Computed values

MgCoGa4 (I4/mcm, #140) by PBE -> total magnetic moment per atom 0.00 Bohr magnetons per atom
siderite (FeCO3), spins alternating (0001) planes by r2SCAN -> total magnetic moment per atom 0.00 Bohr magnetons per atom
Co (Fm-3m, #225) by PW91 -> elastic constant C12 194.4 GPa, elastic constant C44 151.8 GPa, largest atomic spin magnetic moment 1.673 Bohr magnetons [measured: C12 160 GPa (298 K), C44 92 GPa (298 K); Co (cubic close-packed (fcc), nanocrystalline, Fm-3m): ordered moment 1.8 μB (film, 21.6 nm, for Co, 300 K, SQUID magnetometry)]
SnS2 (Fd-3m, #227) by PBE (remark: doubtful: it includes the strain energy of another functional's geometry) -> heat of formation -0.35 eV per atom [measured: SnS2 (P-3m1): formation enthalpy -0.532 eV/atom (298 K)]
Ca2ScVO6 (I4/m), +1% biaxial strain in the (001) plane by PBE (remark: doubtful) -> hole effective mass m_h* harmonically averaged over directions 2.324 mₑ
LiZnSb (P6_3mc, #186) by LDA -> computed direct band gap 0.434 eV
LiRuY2 (Fm-3m, #225) by PBEsol -> density 5.860 g/cm3, mean nearest-neighbour distance 2.974 Å, lattice constant a 6.868 Å, average distance from the Y site to its 8 nearest neighbors 2.974 Å
zinc-blende GaN (F-43m, #216) by GFN1-xTB (tight binding) -> polycrystalline shear modulus in the Voigt-Reuss-Hill approximation 54.47 GPa, Hill-averaged Young's modulus 137.7 GPa, elastic constant C11 147.4 GPa, elastic constant C12 72.32 GPa, elastic constant C44 69.88 GPa, Poisson's ratio (Hill) 0.264 [measured: C11 285 GPa (4.7 K, picosecond acoustics); GaN (F-43m): Young's modulus 293 GPa (film, Berkovich nanoindentation), C12 149 GPa (film, 515 nm, 295 K, surface Brillouin scattering), C44 157.7 GPa (film, 515 nm, 295 K, surface Brillouin scattering); GaN (P63mc): Poisson's ratio 0.18 (single crystal, 298 K); GaN (hexagonal, P63mc): shear modulus 121 GPa (Voigt average of measured single-crystal stiffnesses)]
Ga5As3Sb2 (Cm), -3.6% biaxial strain in the (001) plane by MACE-MPA-0 (machine-learned potential) -> strain energy E_s 19.29 meV/atom, half-trace of the in-plane stress tensor (compression negative) -3.434 GPa
FePtB (Cm, #8) by r2SCAN -> computed VBM–CBM gap 0.00 eV
In2ScLaO6 (P-6m2, #187) by MACE-MPA-0 (machine-learned potential) -> mean atomic volume 15.1 Å3/atom
SnPbSi6 (R3m, #160), -0.5% biaxial strain in the (0001) plane by optB88-vdW -> mean atomic volume 24.1 Å3/atom
YAl2Si2 (P-3m1, #164), at 8 GPa by SevenNet-0 (machine-learned potential) -> mean atomic volume 18.5 Å3/atom [measured: YAl2Si2 (P-3m1) at ambient pressure: volume 20.06 Å³/atom (diffraction)]
rhombohedral WS2, +2% biaxial strain in the (10-10) plane by HSE06@PBE -> computed VBM–CBM gap 1.48 eV [measured: unstrained WS2 (3R, R3m): optical gap 2.07 eV]
MgGe2O5 (P-1, #2) by PBEsol (remark: doubtful) -> hole effective mass m_h* harmonically averaged over directions 2.845 mₑ
LaZn (Pm-3m, #221) by PBE -> density of states N(E) averaged over approximately E_F ± 0.2 eV 0.970 states/eV per atom, average Fermi velocity 4.448 10⁵ m/s